First-principles data

crystal; space group; system; functional; remark; result; observed
B2PSb; I-42d; -; PBEsol; -; "G_VRH 118.5 GPa; Young's modulus E in the Hill approximation 275.2 GPa; elastic stiffness constant C11 261.6 GPa; elastic stiffness constant C12 69.02 GPa; elastic stiffness constant C13 76.33 GPa"; -
Lu₂AlNbO₇; Cm; (001) in-plane biaxial strain of +0.8%; LAK; -; average volume per atom 14.6 A^3/atom; -
VZr₅C₆; C2/m; -; PBEsol; -; electronic DOS in a window of about ±0.4 eV centered on the Fermi energy 0.283 states/eV per atom; -
2H-tantalum disulphide; -; (0001) in-plane biaxial strain of +1%; optB88-vdW; -; "electronic DOS in a window of about ±0.2 eV centered on the Fermi energy 0.847 states/eV per atom; E(ε) − E(0) 3.423 meV atom⁻¹; mean biaxial stress (tension positive) 2.583 GPa"; -
NbCo4Pt; F-43m; -; MACE-MPA-0 (machine-learned potential); -; enthalpy of formation -0.21 eV/atom; -
half-Heusler ErNiSb; -; (110) in-plane biaxial strain of +1%; MACE-MPA-0 (machine-learned potential); -; average volume per atom 21.4 A^3/atom; unstrained ErNiSb (F-43m): volume 20.55 Å³/atom (diffraction)
Mg2Pt4B; Cmmm; -3% biaxial strain in the (001) plane; r²SCAN; -; average volume per atom 14.3 A^3/atom; -
MnCu4Al5; P4/mmm; -; LDA; -; "electronic DOS in a window of about ±0.2 eV centered on the Fermi energy 0.375 states/eV per atom; largest local spin magnetic moment μ_spin 0.848 μB"; -
Ti₂CoAl₅; C2/m; -; PBEsol; -; bulk modulus B 121 GPa; -
CrMn₃Ni₂; Amm2; (001) biaxial strain, ε∥ = +2.4%, ε⊥ = 0; r²SCAN; -; "optical reflectivity at a wavelength of 589 nm 71.88 %; real part of the complex refractive index at 589 nm 3.736; absorption index k at 589 nm 5.542; real part of the complex refractive index at 193 nm 1.002; absorption index k at 193 nm 1.978"; -
KLaSn₂O₆; P4/mmm; +2.4% strain along the [100] axis, no transverse cell relaxation; r²SCAN; -; electron band mass 0.22 mₑ; -
Fe₈Al₂Si; C2/m; ferromagnetic (010) sheets with alternating magnetization; rMS-RPBEl; -; "electronic DOS in a window of about ±0.4 eV centered on the Fermi energy 0.945 states/eV per atom; largest local spin magnetic moment μ_spin 1.883 μB"; -
SrCuH₄; I4/mcm; -; r²SCAN; -; electronic DOS in a window of about ±0.4 eV centered on the Fermi energy 0.321 states/eV per atom; -
Fe4IrCuGe2; P-4m2; -; PBEsol; -; average volume per atom 12.1 A^3/atom; -
La2Ni3MnSn4; P-4m2; -; AM05; not the ground state; magnetic moment 0.35 Bohr magnetons per atom; -
Cr₇Sn; Pm-3; -; TM; -; enthalpy of formation 0.22 eV/atom; -
Pd₂Co₃Pt₂Ni; I-4m2; (100) in-plane biaxial strain of +1.5%; HSE06; -; magnetic moment 1.14 Bohr magnetons per atom; -
V₂Bi₅O₁₂; C2/m; FM ordering; HSE12s; -; theoretical energy gap 0.85 eV; -
Au₄In₃Sb; I4/mmm; -; PET-OMat-S (machine-learned potential); -; enthalpy of formation -0.16 eV/atom; -
LuPdAl; Pnma; uniaxial strain ε = +1.5% along [001]; HISS; -; "electronic DOS in a window of about ±0.4 eV centered on the Fermi energy 0.324 states/eV per atom; E(ε) − E(0) 0.968 meV atom⁻¹; uniaxial tensile stress (negative in compression) 1.062 GPa"; -
Cs₂AgRhCl₆; Fm-3m; -; PBEsol; -; average volume per atom 25.2 A^3/atom; -
K₂CdTiO₄; I-4; -; AM05+U; -; electron band mass 0.69 mₑ; -
alpha-N; Pa-3; started as Pa-3; LDA; -; theoretical direct band gap 6.665 eV; N2 (Pa-3): optical gap 8.5 eV (film, 6 K, VUV absorption)
Zr₃SiO₈; I-42m; -; MACE-MPA-0 (machine-learned potential); -; average volume per atom 11.2 A^3/atom; -